Computed values

Q: What does DFT-LDA give for Ga4P2AsSb (P-42m)?
A: The elastic constant C33 is 120.1 GPa, the elastic constant C44 is 57.32 GPa, the Poisson's ratio (Hill average) is 0.244, the Vickers hardness (empirical estimate) is 6.989 GPa, the longitudinal speed of sound in a polycrystal is 5.219 km/s and the transverse speed of sound in a polycrystal is 3.035 km/s.

Task: estimate the DFT (PBEsol) result for ordered Ge<sub>0.5</sub>Si<sub>0.5</sub>C (R3m, no. 160) (using the SnSiC<sub>2</sub> cell parameters).
Answer: mean distance to the nearest neighbour 2.006 Å and mean distance from the Ge site to its 4 nearest neighbours 2.069 Å

Q: What does mBJ give for ordered Sn<sub>0.5</sub>Ge<sub>1.5</sub>SiN<sub>4</sub> (Pm, no. 6) (under uniaxial strain of +2.4% in the [100] direction) (remark: doubtful)?
A: The hole mass (harmonic mean over directions) is 1.998 m_e.

Q: What does HSE06 hybrid DFT give for hexagonal Na3Bi (P63/mmc)?
A: The theoretical smallest direct gap is 0.166 eV.
In experiments on Na3Bi (bilayer (two triple layers), (001) oriented, P63/mmc), the band gap is 0.41 eV (few layers, film, 2 layers, 5 K, scanning tunnelling spectroscopy).

Task: estimate the DFT (PBE) result for Hf<sub>2</sub>CSi (R-3m, no. 166) (using the Nb<sub>2</sub>CSi cell parameters).
Answer: density of states within about 0.2 eV of the Fermi level 0.288 states/eV per atom and mean Fermi velocity 6.631 10⁵ m/s

Q: What does DFT-LDA give for Co<sub>6</sub>MgP<sub>4</sub> (P-6m2, no. 187) (under uniaxial strain of +2% in the [0001] direction)?
A: The theoretical band gap is 0.00 eV.

Q: What does CHGNet 0.3.0 (machine-learned potential) give for BeCe2As2Te (P-6m2) (remark: doubtful: it relaxed to a cell whose proportions differ from the given one's by over 8%)?
A: The volume is 30.7 Å³ per atom.

Q: What does PET-OMat-S (machine-learned potential) give for Cu<sub>3</sub>Ru (Pmmm, no. 47) (remark: without LO-TO splitting)?
A: The highest zone-center phonon frequency is 236 cm⁻¹.

Task: estimate the DFT (PBE) result for AlGa<sub>5</sub>N<sub>6</sub> (R3, no. 146) (under uniaxial strain of -0.8% in the [0001] direction).
Answer: volume 11.5 Å³ per atom

Q: What does DFT (PBEsol) give for ZrSiS (P4/nmm, no. 129) (ε<sub>biax</sub> = +1.2% in the (001) plane)?
A: The lowest optical phonon at the zone centre (negative if imaginary) is 127.9 cm⁻¹.

Task: estimate the r2SCAN meta-GGA result for ordered Sn<sub>0.5</sub>Si<sub>0.5</sub>Se<sub>2</sub> (C2, no. 5) (remark: doubtful: it includes the strain energy of another functional's geometry).
Answer: formation energy -0.34 eV per atom

Task: estimate the rev-vdW-DF2 result for NbS<sub>2</sub> (R-3m, no. 166).
Answer: density 4.442 g/cm³, mean distance to the nearest neighbour 2.478 Å, lattice constant a 3.346 Å, lattice constant c 18.17 Å and mean distance from the Nb site to its 6 nearest neighbours 2.478 Å
In experiments on NbS2 (phase not stated), the density is 4.4 g/cm³.

Task: estimate the DFT (PBEsol) result for a sheet of W2Se3Te (+1.5% uniaxial strain in its plane, at right angles to a shortest lattice vector).
Answer: theoretical band gap 1.32 eV

Q: What does DFT (PBEsol) give for Zn<sub>5</sub>Ti<sub>3</sub> (P4/mmm, no. 123)?
A: The formation energy is -0.20 eV per atom.

Task: estimate the mBJ result for AlGa3O6 (R3) (+1.6% biaxial strain in the (10-10) plane, other dimensions held).
Answer: theoretical smallest direct gap 5.161 eV
Measurements on Al0.5Ga1.5O3 (alloy, monoclinic beta, C2/m) find a band gap of 5.15 eV (film, XPS energy loss onset).

Q: What does DFT (PBE) give for Ti<sub>3</sub>WSi<sub>4</sub> (Pmm2, no. 25) (ε<sub>biax</sub> = +0.5% in the (001) plane)?
A: The longest distance from Ti to its first shell of neighbours is 3.026 Å and the strain normal to the (001) plane is -0.481 %.

Task: estimate the DFT (PBEsol) result for gamma-Y<sub>2</sub>Si<sub>2</sub>O<sub>7</sub> (ε<sub>biax</sub> = -0.75% in the (001) plane).
Answer: mean electron effective mass 0.51 electron masses

Q: What does DFT-LDA give for Al<sub>2</sub>Sc<sub>3</sub>BN<sub>6</sub> (C2/m, no. 12) (remark: doubtful: the gap is so narrow that the bands may be crossed or inverted)?
A: The theoretical band gap is 0.08 eV.

Q: What does DFT (PBEsol) give for PbFe<sub>4</sub>Si<sub>3</sub> (R3, no. 146) (using the Fe<sub>4</sub>GeSi<sub>3</sub> cell parameters)?
A: The density of states within about 0.2 eV of the Fermi level is 0.954 states/eV per atom.

Q: What does DFT (PBE) give for B1 BiY?
A: The density of states within about 0.2 eV of the Fermi level is 0.150 states/eV per atom, the mean Fermi velocity is 7.116 10⁵ m/s, the shear modulus (Hill average) is 30.80 GPa, the Young's modulus (Hill average) is 78.05 GPa, the elastic constant C11 is 132.4 GPa and the elastic constant C12 is 17.60 GPa.

Task: estimate the DFT (PBE) result for ordered PdSe<sub>0.5</sub>Te<sub>0.5</sub> (P-6m2, no. 187) (ε<sub>biax</sub> = +1% in the (11-20) plane).
Answer: strain normal to the (11-20) plane -1.506 %

Q: What does DFT (PBEsol) give for BaSnZr2O6 (Pmm2)?
A: The lowest optical phonon at the zone centre (negative if imaginary) is 41.74 cm⁻¹, the mean electronic relative permittivity is 5.453 and the long-wavelength refractive index (mean over directions) is 2.335.

Q: What does DFT (PBE) give for spinel Rh<sub>2</sub>CdO<sub>4</sub> (using the ZnRh<sub>2</sub>O<sub>4</sub> cell parameters) (remark: without LO-TO splitting)?
A: The highest zone-center phonon frequency is 674 cm⁻¹.

Q: What does optB86b-vdW give for Be (P6<sub>3</sub>/mmc, no. 194) (ε<sub>biax</sub> = -1.6% in the (0001) plane) (remark: without LO-TO splitting)?
A: The highest zone-center phonon frequency is 697 cm⁻¹.

Q: What does MACE-MPA-0 (machine-learned potential) give for Al<sub>4</sub>Ni<sub>3</sub>Pt (Cmmm, no. 65)?
A: The volume is 12.7 Å³ per atom.

Task: estimate the DFT (PBE) result for ordered Na<sub>0.25</sub>Li<sub>0.75</sub>H (Pmmm, no. 47).
Answer: formation energy -0.32 eV per atom

Task: estimate the DFT (PBEsol) result for AlGaO<sub>3</sub> (R3m, no. 160) (ε<sub>biax</sub> = -1% in the (0001) plane).
Answer: theoretical smallest direct gap 2.791 eV
In experiments on AlGaO3 (alloy, R-3c), the band gap is 6.45 eV (film, XPS energy-loss onset).

Task: estimate the DFT (PBEsol) result for a sheet of WCSe (+1.5% biaxial strain in its plane).
Answer: mean distance to the nearest neighbour 2.038 Å, height between the outermost atoms 3.988 Å, shortest distance from C to its first shell of neighbours 2.035 Å and longest distance from C to its first shell of neighbours 2.102 Å

Q: What does r2SCAN meta-GGA give for HfSiO<sub>4</sub> (Pmma, no. 51) (remark: doubtful)?
A: The hole mass (harmonic mean over directions) is 1.511 m_e.

Task: estimate the HSE06 hybrid DFT result for a sheet of HfSnS2Se2 (+6% biaxial strain in its plane).
Answer: theoretical smallest direct gap 0.729 eV

Q: What does r2SCAN meta-GGA give for ordered CdSe<sub>0.75</sub>Te<sub>0.25</sub> (P3m1, no. 156) (under uniaxial strain of -1.5% in the [0001] direction)?
A: The lowest optical phonon at the zone centre (negative if imaginary) is 24.28 cm⁻¹.

Task: estimate the PBE+D3(BJ) result for HfSn3S2Se6 (P3m1) (-0.8% biaxial strain in the (0001) plane).
Answer: strain normal to the (0001) plane 0.614 %